Simulation summary

- ordered NbAs₀.₂₅P₀.₇₅ (Pmm2, no. 25), +2% biaxial strain in the (001) plane: LDA D(E) averaged from about 0.2 eV below to about 0.2 eV above E_F 0.157 states/eV per atom
- cadmium copper oxide (CdCuO₂) (P4/mmm, no. 123): revTPSS D(E) averaged from about 0.2 eV below to about 0.2 eV above E_F 0.584 states/eV per atom, ⟨v_F⟩ 3.484 10⁵ m/s
- Ni3Sn2Bi2 (Cm), at 3 GPa: PBEsol D(E) averaged from about 0.2 eV below to about 0.2 eV above E_F 0.425 states/eV per atom
- rhenium niobium telluride (ReNbTe₄) (P3m1, no. 156): RPBE D(E) averaged from about 0.2 eV below to about 0.2 eV above E_F 0.707 states/eV per atom, DOS spin polarization near E_F 31.23 %, largest local magnetic moment (spin contribution) 0.956 μB
- Mn2PtNi (Pmmm): r2SCAN (remark: doubtful) D(E) averaged from about 0.2 eV below to about 0.2 eV above E_F 1.287 states/eV per atom, ⟨v_F⟩ 2.194 10⁵ m/s
- vanadium platinum telluride (VPtTe₄) (P2/m, no. 10), at 2 GPa: r²SCAN+rVV10 D(E) averaged from about 0.2 eV below to about 0.2 eV above E_F 0.415 states/eV per atom, DOS spin polarization near E_F 24.97 %, largest local magnetic moment (spin contribution) 1.834 μB
- In (I-43d): PBEsol (remark: doubtful: the k-mesh, or the interpolation on it, may be too coarse) D(E) averaged from about 0.2 eV below to about 0.2 eV above E_F 0.499 states/eV per atom
- ordered CdSe₀.₅Te₀.₅ (R3̄m, no. 166): LDA D(E) averaged from about 0.2 eV below to about 0.2 eV above E_F 0.343 states/eV per atom, ⟨v_F⟩ 4.809 10⁵ m/s
- L21 SnNiCu₂: LDA D(E) averaged from about 0.2 eV below to about 0.2 eV above E_F 0.400 states/eV per atom, ⟨v_F⟩ 7.884 10⁵ m/s
- ordered Ta₀.₅Nb₀.₅Al₃ (C2/m, no. 12), at 2 GPa: PBEsol D(E) averaged from about 0.2 eV below to about 0.2 eV above E_F 0.133 states/eV per atom
- thallium monoselenide (F4̄3m, no. 216): r2SCAN D(E) averaged from about 0.2 eV below to about 0.2 eV above E_F 0.630 states/eV per atom, ⟨v_F⟩ 4.509 10⁵ m/s, total energy with respect to the I4/mcm structure 182.9 meV atom⁻¹
- scandium tantalum indium carbide (ScTaInC) (P6₃mc, no. 186), +1.6% biaxial strain in the (0001) plane: PBEsol D(E) averaged from about 0.2 eV below to about 0.2 eV above E_F 0.274 states/eV per atom, energy difference ΔE with respect to the unstrained lattice 7.838 meV atom⁻¹, average in-plane normal stress (+ tensile, − compressive) 4.972 GPa
- B1 indium monoarsenide, -0.8% uniaxial strain along [110]: PBEsol D(E) averaged from about 0.2 eV below to about 0.2 eV above E_F 0.557 states/eV per atom, ⟨v_F⟩ 8.512 10⁵ m/s, energy difference ΔE with respect to the unstrained lattice 0.354 meV atom⁻¹, uniaxial stress σ (positive in tension) -0.610 GPa
- intermetallic Ag₃Cu₃Sn₂ (Pm, no. 6), -2% biaxial strain in the (100) plane: PBEsol D(E) averaged from about 0.2 eV below to about 0.2 eV above E_F 0.273 states/eV per atom, energy difference ΔE with respect to the unstrained lattice 5.672 meV atom⁻¹, average in-plane normal stress (+ tensile, − compressive) -2.995 GPa
- Mn₂OS (P6̄m2, no. 187), at 10 GPa: LAK D(E) averaged from about 0.2 eV below to about 0.2 eV above E_F 0.068 states/eV per atom, DOS spin polarization near E_F -0.42 %, largest local magnetic moment (spin contribution) 4.495 μB
- indium germanide (InGe) (I4̄m2, no. 119): PBEsol+SOC D(E) averaged from about 0.2 eV below to about 0.2 eV above E_F 0.487 states/eV per atom
- intermetallic AuPdIn₈ (C222, no. 21): rSCAN (remark: doubtful: the k-mesh, or the interpolation on it, may be too coarse) D(E) averaged from about 0.2 eV below to about 0.2 eV above E_F 0.434 states/eV per atom
- rutile vanadium(IV) oxide: LAK D(E) averaged from about 0.2 eV below to about 0.2 eV above E_F 0.420 states/eV per atom, DOS spin polarization near E_F 100 %, largest local magnetic moment (spin contribution) 1.116 μB
- rock-salt CdTe (Fm-3m): LDA D(E) averaged from about 0.2 eV below to about 0.2 eV above E_F 0.445 states/eV per atom, ⟨v_F⟩ 6.111 10⁵ m/s
- C11b niobium disilicide: PBEsol D(E) averaged from about 0.2 eV below to about 0.2 eV above E_F 0.313 states/eV per atom, ⟨v_F⟩ 6.682 10⁵ m/s, VRH shear modulus G 141.1 GPa, Hill Young's modulus E_H 336.9 GPa, elastic stiffness coefficient c11 271.3 GPa, elastic stiffness coefficient c12 148.8 GPa; vs expt.: NbSi2 (P6222): shear modulus = 153.2 GPa (single crystal, resonant ultrasound spectroscopy), Young's modulus = 362 GPa
- A15 PtV₃ (Pm3̄n, no. 223), +3% uniaxial strain along [001]: PBE D(E) averaged from about 0.2 eV below to about 0.2 eV above E_F 1.397 states/eV per atom, energy difference ΔE with respect to the unstrained lattice 12.26 meV atom⁻¹, uniaxial stress σ (positive in tension) 9.412 GPa
- HfSiCSn (Pmm2, no. 25): MS2 D(E) averaged from about 0.2 eV below to about 0.2 eV above E_F 0.713 states/eV per atom, ⟨v_F⟩ 3.287 10⁵ m/s
- intermetallic Nb₂CuAl (Pmmm, no. 47), +1% biaxial strain in the (001) plane: LAK D(E) averaged from about 0.2 eV below to about 0.2 eV above E_F 0.588 states/eV per atom
- SnBaO₂S (P4/mmm, no. 123): PBEsol (remark: doubtful) D(E) averaged from about 0.2 eV below to about 0.2 eV above E_F 0.125 states/eV per atom
- tantalum(IV) selenide, two-dimensional crystal, -0.75% uniaxial strain along a shortest lattice vector: PBE D(E) averaged from about 0.2 eV below to about 0.2 eV above E_F 0.807 states/eV per atom, energy difference ΔE with respect to the unstrained lattice 0.574 meV atom⁻¹, uniaxial stress as force per unit width (positive for tension) -0.677 N/m
- intermetallic CoPd (R3̄m, no. 166), -1.5% biaxial strain in the (10-10) plane: WC D(E) averaged from about 0.2 eV below to about 0.2 eV above E_F 1.089 states/eV per atom, ⟨v_F⟩ 3.524 10⁵ m/s, DOS spin polarization near E_F -74.93 %, largest local magnetic moment (spin contribution) 1.914 μB; vs expt.: unstrained CoPd (alloy, Fm-3m): ordered moment = 2 μB (for Co, neutron diffuse scattering)
- TiMoRu2 (P4/mmm): AM05 D(E) averaged from about 0.2 eV below to about 0.2 eV above E_F 0.744 states/eV per atom, ⟨v_F⟩ 4.368 10⁵ m/s
- L1₀-ordered AgAu, +1% biaxial strain in the (100) plane: revTPSS D(E) averaged from about 0.2 eV below to about 0.2 eV above E_F 0.252 states/eV per atom, ⟨v_F⟩ 11.45 10⁵ m/s
- intermetallic CoCuAl₂ (P4/mmm, no. 123): PBE D(E) averaged from about 0.2 eV below to about 0.2 eV above E_F 0.361 states/eV per atom, ⟨v_F⟩ 5.984 10⁵ m/s, DOS spin polarization near E_F 1.93 %, largest local magnetic moment (spin contribution) 0.528 μB
- Ti2CrN3 (P-3m1), +2.25% shear strain between [1-100] and [0001]: LDA D(E) averaged from about 0.2 eV below to about 0.2 eV above E_F 0.594 states/eV per atom, DOS spin polarization near E_F 27.61 %, largest local magnetic moment (spin contribution) 1.980 μB
- fcc titanium: revPBE D(E) averaged from about 0.2 eV below to about 0.2 eV above E_F 1.758 states/eV per atom, ⟨v_F⟩ 3.284 10⁵ m/s, VRH shear modulus G 37.72 GPa, Hill Young's modulus E_H 100.8 GPa, elastic stiffness coefficient c11 128.6 GPa, elastic stiffness coefficient c12 89.26 GPa; vs expt.: Ti (hcp, P63/mmc): Young's modulus = 110 GPa; Ti (α, P63/mmc): shear modulus = 45.6 GPa
- molybdenum cobalt nickel silicide (MoCoNiSi₃) (R3m, no. 160), +1.6% biaxial strain in the (0001) plane: PBE D(E) averaged from about 0.2 eV below to about 0.2 eV above E_F 0.751 states/eV per atom